DFT results

crystal & symmetry & experimental value & method & result \\
\hline
Sr2GeO4 & P2_1/m & - & AM05 & heat of formation -2.51 eV/atom \\
Ta & Im-3m & volume 18.01 Å³/atom (diffraction) & MS-PBEl & volume per atom 17.8 Å^3/atom \\